B2 ScAg [Pm-3m] / WC / DOS near EF (about ±0.2 eV) 0.856 states/eV per atom / average electron speed at the Fermi level 4.306 10⁵ m/s
L12 YIn3, -4.5% equibiaxial strain in (001) / DFT-LDA / DOS near EF (about ±0.2 eV) 0.491 states/eV per atom / total energy per atom referenced to zero strain 44.11 meV atom⁻¹ / average in-plane normal stress (+ tensile, − compressive) -6.875 GPa
orthorhombic Ti2NbTaN4 [Cmmm], same cell size and shape as Ti2NbVN4 / GGA-PBEsol / DOS near EF (about ±0.2 eV) 0.382 states/eV per atom
rhombohedral Ba2N [R-3m] / r2SCAN meta-GGA / DOS near EF (about ±0.2 eV) 0.566 states/eV per atom / average electron speed at the Fermi level 2.991 10⁵ m/s / polarization-averaged intraband plasma energy 2.205 eV / free-carrier plasma energy in the ab plane 2.624 eV / intraband plasma energy for polarisation parallel to the c axis 0.901 eV / direction-averaged resistivity scaling figure of merit (ρ0λ) 33.15 10⁻¹⁶ Ω m²
CsCl-type BePd / WC / DOS near EF (about ±0.2 eV) 0.402 states/eV per atom / average electron speed at the Fermi level 6.028 10⁵ m/s
L21 ScPd2Ga / MS2 / DOS near EF (about ±0.2 eV) 0.469 states/eV per atom / average electron speed at the Fermi level 6.496 10⁵ m/s
cubic TaW7 [Im-3m] / GGA-PBEsol / DOS near EF (about ±0.2 eV) 0.419 states/eV per atom / arithmetic mean of the Voigt and Reuss shear moduli 153.0 GPa / aggregate Young's modulus Y (VRH) 394.2 GPa / C11 536.1 GPa / C12 197.7 GPa / C44 143.0 GPa
trigonal Al3P2Sb [P3m1], same cell size and shape as Al3P2As / WC / DOS near EF (about ±0.2 eV) 0.070 states/eV per atom
tetragonal IrCuAl2 [P4/mmm] / DFT-LDA / DOS near EF (about ±0.2 eV) 0.257 states/eV per atom / average electron speed at the Fermi level 7.367 10⁵ m/s
tetragonal TiHfCN [P4/mmm] / r2SCAN meta-GGA / DOS near EF (about ±0.2 eV) 0.271 states/eV per atom / average electron speed at the Fermi level 7.227 10⁵ m/s
D022 VAl3, [110] axis strained by +4.5%, remaining dimensions unchanged / GGA-PBEsol (remark: doubtful) / DOS near EF (about ±0.2 eV) 0.222 states/eV per atom
cubic AgSn2 [Fm-3m], same cell size and shape as PtSn2 / r2SCAN meta-GGA (remark: doubtful) / DOS near EF (about ±0.2 eV) 0.435 states/eV per atom / average electron speed at the Fermi level 11.69 10⁵ m/s
bcc Sn [Im-3m] / r2SCAN meta-GGA / DOS near EF (about ±0.2 eV) 0.555 states/eV per atom / average electron speed at the Fermi level 15.44 10⁵ m/s / ΔE vs. the cubic diamond phase 248.1 meV atom⁻¹
rhombohedral Y2C [R-3m], at 4.5 gigapascals / PW91 / DOS near EF (about ±0.2 eV) 0.918 states/eV per atom / average electron speed at the Fermi level 2.284 10⁵ m/s
tetragonal RuAlN2 [P-4m2] / r2SCAN meta-GGA / DOS near EF (about ±0.2 eV) 0.576 states/eV per atom / average electron speed at the Fermi level 2.779 10⁵ m/s / spin polarization around the Fermi energy -67.89 % / largest atomic spin magnetic moment 0.523 μ_B
TaMoN2 [P63/mmc] / GGA-PBEsol / DOS near EF (about ±0.2 eV) 0.270 states/eV per atom / arithmetic mean of the Voigt and Reuss shear moduli 263.2 GPa / aggregate Young's modulus Y (VRH) 637.3 GPa / C11 656.1 GPa / C12 189.2 GPa / C13 200.9 GPa
tetragonal HfZr2C3 [I4/mmm], same cell size and shape as HfTa2C3 / r2SCAN meta-GGA / DOS near EF (about ±0.2 eV) 0.116 states/eV per atom / polarization-averaged intraband plasma energy 3.295 eV / free-carrier plasma energy in the ab plane 3.299 eV / intraband plasma energy for polarisation parallel to the c axis 3.287 eV / direction-averaged resistivity scaling figure of merit (ρ0λ) 31.64 10⁻¹⁶ Ω m² / ρλ figure of merit for basal-plane transport 31.70 10⁻¹⁶ Ω m²
face-centered cubic Ag / GGA-PBEsol / DOS near EF (about ±0.2 eV) 0.263 states/eV per atom / average electron speed at the Fermi level 14.19 10⁵ m/s / arithmetic mean of the Voigt and Reuss shear moduli 35.18 GPa / aggregate Young's modulus Y (VRH) 96.09 GPa / C11 144.1 GPa / C12 106.6 GPa; vs expt.: shear modulus = 30.3 GPa (293 K, isotropic aggregate), Young's modulus = 79 GPa (polycrystal, 291 K, worked, static or longitudinal vibrations), C11 = 124 GPa (single crystal, 300 K), C12 = 93 GPa (cubic, single crystal, 298 K, adiabatic)
A15 V3Sn / GGA-PBE / DOS near EF (about ±0.2 eV) 1.437 states/eV per atom
NaCl-type CdSe / rSCAN (remark: doubtful) / DOS near EF (about ±0.2 eV) 0.066 states/eV per atom
rock-salt TiN [Fm-3m] / DFT-LDA / DOS near EF (about ±0.2 eV) 0.396 states/eV per atom / average electron speed at the Fermi level 7.375 10⁵ m/s / polarization-averaged intraband plasma energy 8.009 eV / direction-averaged resistivity scaling figure of merit (ρ0λ) 5.853 10⁻¹⁶ Ω m²; vs expt.: plasma energy = 7 eV
D019 MoIr3 / r2SCAN meta-GGA / DOS near EF (about ±0.2 eV) 0.570 states/eV per atom
rhombohedral AlNi [R-3m] / GGA-PBE / DOS near EF (about ±0.2 eV) 0.405 states/eV per atom / average electron speed at the Fermi level 6.290 10⁵ m/s
MgAgBi [F-43m], on the lattice of MgAgSb / DFT-LDA / DOS near EF (about ±0.2 eV) 0.184 states/eV per atom / average electron speed at the Fermi level 8.700 10⁵ m/s
tetragonal CoAl3 [P4/mmm] / GGA-PBE / DOS near EF (about ±0.2 eV) 0.455 states/eV per atom / average electron speed at the Fermi level 5.758 10⁵ m/s / arithmetic mean of the Voigt and Reuss shear moduli 28.77 GPa / aggregate Young's modulus Y (VRH) 79.13 GPa / C11 208.2 GPa / C12 70.32 GPa
Ti2AlC MAX phase [P63/mmc], -0.75% biaxial strain in the (0001) plane / GGA-PBE / DOS near EF (about ±0.2 eV) 0.361 states/eV per atom / total energy per atom referenced to zero strain 1.809 meV atom⁻¹ / average in-plane normal stress (+ tensile, − compressive) -2.586 GPa
hexagonal TaC [P-6m2], same cell size and shape as WC / GGA-PBE / DOS near EF (about ±0.2 eV) 0.711 states/eV per atom / average electron speed at the Fermi level 4.176 10⁵ m/s
AlB2-type TiB2 [P6/mmm], +2.4% [1-100] uniaxial strain / revPBE / DOS near EF (about ±0.2 eV) 0.123 states/eV per atom
trigonal WMoN2 [P3m1] / GGA-PBEsol / DOS near EF (about ±0.2 eV) 0.642 states/eV per atom / average electron speed at the Fermi level 3.702 10⁵ m/s / arithmetic mean of the Voigt and Reuss shear moduli 77.63 GPa / aggregate Young's modulus Y (VRH) 214.5 GPa / C11 373.4 GPa / C12 208.4 GPa
tetragonal BaNi2As2 [I4/mmm] / r2SCAN meta-GGA / DOS near EF (about ±0.2 eV) 0.713 states/eV per atom / polarization-averaged intraband plasma energy 4.597 eV / free-carrier plasma energy in the ab plane 5.205 eV / intraband plasma energy for polarisation parallel to the c axis 3.035 eV / direction-averaged resistivity scaling figure of merit (ρ0λ) 11.50 10⁻¹⁶ Ω m² / ρλ figure of merit for basal-plane transport 8.930 10⁻¹⁶ Ω m²; vs expt.: plasma energy = 4.67 eV (single crystal, in the basal plane, 300 K, reflectance), plasma energy = 4.33 eV (roughly, in the basal plane, from the sum rule up to 7,500 cm⁻¹, at 300 K, by optical reflectance, on a single crystal)
cubic SiOs [Pm-3m] / rev-vdW-DF2 / DOS near EF (about ±0.2 eV) 0.151 states/eV per atom / arithmetic mean of the Voigt and Reuss shear moduli 129.3 GPa / aggregate Young's modulus Y (VRH) 337.5 GPa / C11 574.0 GPa / C12 145.4 GPa / C44 91.05 GPa
Ti3NbCN3 [P4mm], on the lattice of Ti3HfCN3 / GGA-PBEsol / DOS near EF (about ±0.2 eV) 0.397 states/eV per atom